Calculated properties

With DFT-PBE, we obtain for KHgSb (space group P$\bar{6}$m2) an atomic volume of 37.1 Å³/atom. Calculations on chalcopyrite MgSiAs$_2$ (space group I$\bar{4}$2d) with WC yield an atomic volume of 23.8 Å³/atom. Calculations on Pb$_4$Hf$_2$ZrNbO$_{12}$ (space group I4/mmm) with MACE-MPA-0 (machine-learned potential) yield an atomic volume of 14.4 Å³/atom. With MACE-MPA-0 (machine-learned potential), we obtain for Ni2GeSi (space group Pmn21) an atomic volume of 12.8 Å³/atom. With DFT-PBE, we obtain for CuGaTe$_2$ (space group R$\bar{3}$m) an atomic volume of 23.0 Å³/atom. Calculations on B20 CoSi (space group P213) with MACE-MPA-0+D3(BJ) (machine-learned potential) yield an atomic volume of 10.4 Å³/atom. With DFT-PBEsol, we obtain for Mg3H2Cl4 (space group I4/mmm) an atomic volume of 21.5 Å³/atom. Calculations on Ta$_4$Nb$_2$C$_3$ (space group Cm) with DFT-PBEsol yield an atomic volume of 13.7 Å³/atom. With DFT-r2SCAN, we obtain for SnGe$_5$N$_8$ (space group Pm) an atomic volume of 13.0 Å³/atom. With DFT (LDA), we obtain for Au$_4$PbSiP$_4$ (space group Amm2) an atomic volume of 19.5 Å³/atom. Calculations on SiSn (space group Pmma) with DFT-r2SCAN yield an atomic volume of 26.9 Å³/atom. With DFT-r2SCAN, we obtain for Al$_4$Sb$_3$As (space group P$\bar{4}$3m) an atomic volume of 27.8 Å³/atom. With PBE+D3(BJ), we obtain for HfTe$_2$ (space group P$\bar{3}$m1) an atomic volume of 28.6 Å³/atom. With DFT-PBEsol, we obtain for CoNiGeSi (space group Pmn2$_1$) an atomic volume of 12.3 Å³/atom. With DFT-r2SCAN, we obtain for rock-salt PbS an atomic volume of 26.7 Å³/atom. When it is measured, the volume is 26.06 Å³/atom (250 K, diffraction). With PET-OMAD-S (machine-learned potential), we obtain for Y$_2$ScInAl$_8$N$_{12}$ (space group Cm) an atomic volume of 12.0 Å³/atom. With MACE-MPA-0 (machine-learned potential), we obtain for HfWCo (space group Fmmm) an atomic volume of 15.7 Å³/atom. Calculations on layered hexagonal AlN with DFT-PBEsol yield an atomic volume of 9.9 Å³/atom. Measurements on AlN (P63mc) find a volume of 10.43 Å³/atom (diffraction). With rigid-ion Morse (force field), we obtain for GeSi$_2$O$_6$ (space group C2) an atomic volume of 13.7 Å³/atom. With PET-OMat-S+D3(BJ) (machine-learned potential), we obtain for zinc-blende CuCl an atomic volume of 18.8 Å³/atom. When it is measured, the volume is 19.90 Å³/atom (diffraction). With DFT-PBE, we obtain for CaGaGeH (space group P3m1) an atomic volume of 18.1 Å³/atom. Experimentally, it has a volume of 17.90 Å³/atom (diffraction). Calculations on K2MgZnF6 (space group Fm-3m) with DFT-PBE yield an atomic volume of 13.7 Å³/atom. With SevenNet-0 (machine-learned potential), we obtain for Fe$_2$PtPd (space group Pmmm) an atomic volume of 13.8 Å³/atom. With PET-OMAD-S+D3(BJ) (machine-learned potential), we obtain for Al3InP2As2 (space group P1) an atomic volume of 22.2 Å³/atom. With DFT-PBE, we obtain for SrGeTeS$_6$ (space group P312) an atomic volume of 25.5 Å³/atom. Calculations on HfZrNbN$_3$ (space group Imm2) with DFT-PBEsol yield an atomic volume of 11.2 Å³/atom. With DFT-PBE, we obtain for SnSi$_2$Ge$_3$ (space group I$\bar{4}$m2) an atomic volume of 24.4 Å³/atom. With SevenNet-0 (machine-learned potential), we obtain for CsRbO$_2$ (space group Imm2) an atomic volume of 25.9 Å³/atom. Calculations on PdTe$_2$ (space group Pa$\bar{3}$) with DFT-PBE yield an atomic volume of 24.9 Å³/atom. In the lab, PdTe2 (P-3m1) shows a volume of 23.90 Å³/atom (113 K, diffraction). Calculations on AsSbSTe$_2$ (space group C2/m) with DFT-PBE yield an atomic volume of 29.6 Å³/atom. With DFT-PBEsol, we obtain for In$_2$SbAs (space group P$\bar{4}$m2) an atomic volume of 31.1 Å³/atom. Calculations on LuTlAsCl (space group R3m) with SevenNet-0+D3(BJ) (machine-learned potential) yield an atomic volume of 27.4 Å³/atom.